Experimentally, HgBrI (alloy, Cmc21) has a highest zone-centre phonon of 226 cm⁻¹ (Raman spectroscopy). PET-MAD-S 1.6+D3(BJ) (machine-learned potential) gives HgBrI in P-4m2 (remark: without LO-TO splitting) a highest Γ-point phonon frequency of 145 cm⁻¹.
rev-vdW-DF2 predicts that HfGe in F-43m (remark: without LO-TO splitting) has a highest Γ-point phonon frequency of 199 cm⁻¹.
PET-OMat-S (machine-learned potential) gives HgZn5S6 in P3m1 (remark: without LO-TO splitting) a highest Γ-point phonon frequency of 327 cm⁻¹.
PET-OMat-S (machine-learned potential) gives CoNi4Si10 in Immm (remark: without LO-TO splitting) a highest Γ-point phonon frequency of 394 cm⁻¹.
PET-OMat-S (machine-learned potential) gives Ge2Si in C2/m (at 4 GPa) (remark: without LO-TO splitting) a highest Γ-point phonon frequency of 480 cm⁻¹.
PBEsol gives AlGa3As4 in P-43m (on the lattice of AlIn3As4) (remark: doubtful; without LO-TO splitting) a highest Γ-point phonon frequency of 278 cm⁻¹.
PBE gives AlBNP in P3m1 (remark: without LO-TO splitting) a highest Γ-point phonon frequency of 826 cm⁻¹.
PET-OMAD-S (machine-learned potential) predicts that Cu7Ga in P2/m (remark: without LO-TO splitting) has a highest Γ-point phonon frequency of 249 cm⁻¹.
PBEsol predicts that zinc(II) sulfate (ZnSO4) in F-43m (at 1.5 GPa) (remark: without LO-TO splitting) has a highest Γ-point phonon frequency of 1155 cm⁻¹.
PBE predicts that rock-salt zirconium(III) nitride in Fm-3m (remark: without LO-TO splitting) has a highest Γ-point phonon frequency of 477 cm⁻¹.
PET-MAD-S 1.6 (machine-learned potential) predicts that GeSi4C5 in I-4 (remark: without LO-TO splitting) has a highest Γ-point phonon frequency of 830 cm⁻¹.
EAM (force field) gives hexagonal close-packed elemental ruthenium (+1.12% shear strain between [0001] and [1-100]) (remark: without LO-TO splitting) a highest Γ-point phonon frequency of 318 cm⁻¹.